First-principles data

PBE+D3(BJ) run on CdCl₂ (Fm3̄m) finished: calculated smallest direct gap = 2.440 eV [lab value: CdCl2 (R-3m): band gap 6.4 eV (single crystal, near-normal-incidence reflectance)]
DFT-PBEsol run on M'-YTaO₄ (P2/c), +2.4% biaxial (001) strain at constant perpendicular cell length finished: calculated smallest direct gap = 4.310 eV [lab value: unstrained YTaO4 (C2/c): band gap 5.0 eV (transmittance)]